Simulation summary

At the GGA-PBEsol level, As4 Sn3 in #176 shows a formation enthalpy of 0.18 eV per atom.
At the SevenNet-l3i5 (machine-learned potential) level, Cd2 Se1 Te1 in #160 shows a V/N of 33.1 Å³ per atom.
According to GGA-PBEsol, Al3 N7 Sc3 Y1 in #160 has a formation enthalpy of -1.63 eV per atom.
At the GGA-PBE level, CsPbClBr2 in P4/mmm (at 0.5 GPa) shows an a of 5.971 angstrom, a c lattice constant of 5.656 angstrom, a ρ of 4.408 g cm⁻³, a mean nearest-neighbor separation of 3.148 angstrom, a minimum distance from Pb to its nearest neighbors of 2.828 angstrom and a longest Pb–neighbour distance in the first coordination sphere of 2.986 angstrom.
According to GGA-PBEsol, Nb1 P1 in #194 (wurtzite input cell) has a K$_0$ of 147 GPa. When Nb1 P1 (I41md) is measured, the bulk modulus is 207 GPa (synchrotron XRD in a diamond anvil cell).
At the GGA-PBEsol level, rock-salt PbTe in Fm-3m (-1% biaxial strain in the (001) plane) (remark: without LO-TO splitting) shows an ω$_{max}$(Γ) of 56 1/cm. As measured, unstrained PbTe (rock salt, Fm-3m) has a highest zone-centre phonon of 18 cm⁻¹ (5 K, optical spectroscopy).
According to r²SCAN, CdSnSeTe in P3m1 (remark: doubtful: it includes the strain energy of another functional's geometry) has a formation enthalpy of -0.38 eV per atom.
At the PET-OMat-S (machine-learned potential) level, Ge4 Mn1 Ta1 in #12 (+1.2% strain applied along the [010] axis) shows a V/N of 15.5 Å³ per atom.
According to GGA-PBEsol, a 2D slab of Pt1 Se2 Te2 Ti1 (remark: doubtful) has a work function Φ of 4.31 eV.
At the HSE06+D3(BJ) level, Ba1 In2 P1 Sb1 in #186 (remark: doubtful: the step to a band edge, which was taken from another method's bands, may not hold here) shows a theoretical electronic band gap of 0.34 eV.
At the GGA-PBEsol level, C4 Ge1 Si5 in #119 shows a V/N of 11.9 Å³ per atom.
At the r²SCAN level, rutile TiO$_2$ in #136 shows a harmonic average of the effective mass of holes over crystal directions of 2.481 m₀. In the lab, TiO2 (anatase, I41/amd) shows a hole mass of 0.8 m_e (298 K).